DFT results

According to DFT (r2SCAN), KCaCu2P2 (space group P63/mmc) has a calculated E$_g$ of 0.00 eV.
At the DD-r²SCANH with spin-orbit coupling level, rhombohedral cesium germanium chloride shows a calculated E$_g$ of 3.54 eV.
Measurements on CaZnOS (P63mc) find a band gap of 3.7 eV (experimental value quoted from Sambrook et al. 2007). At the DD-r²SCANH with spin-orbit coupling level, CaZnOS (space group P63mc) shows a calculated E$_g$ of 4.90 eV.
At the HSEsol level, K$_2$Nb$_3$Cl$_9$ (space group C2/m) shows a calculated E$_g$ of 1.64 eV.
According to r²SCAN+rVV10, PBr$_2$Cl (space group P$\bar{1}$) has a calculated E$_g$ of 3.04 eV.
In experiments on Ag2Se (P212121), the band gap is 0.07 eV (approximate). According to hybrid DFT (HSE06), Ag$_2$Se (silver selenide) (space group Pbcm) has a calculated E$_g$ of 1.34 eV.
According to DFT (r2SCAN), LaMn$_2$P$_2$ (space group I4/mmm) has a calculated E$_g$ of 0.00 eV.
According to DFT (r2SCAN), IrPSe (space group Pmn2$_1$) has a calculated E$_g$ of 1.03 eV.
According to r²SCAN+U, LiMnF$_4$ (space group P$\bar{1}$) has a calculated E$_g$ of 1.99 eV.
At the GW (G0W0 from r²SCAN) level, LuSiH4Cl3 (space group R-3) shows a calculated E$_g$ of 8.36 eV.
At the DFT (r2SCAN) level, K$_2$EuSnI$_6$ (space group C2) shows a calculated E$_g$ of 1.31 eV.
At the DD-r²SCANH with spin-orbit coupling level, LiSrN (space group P4$_2$/mmc) shows a calculated E$_g$ of 1.59 eV.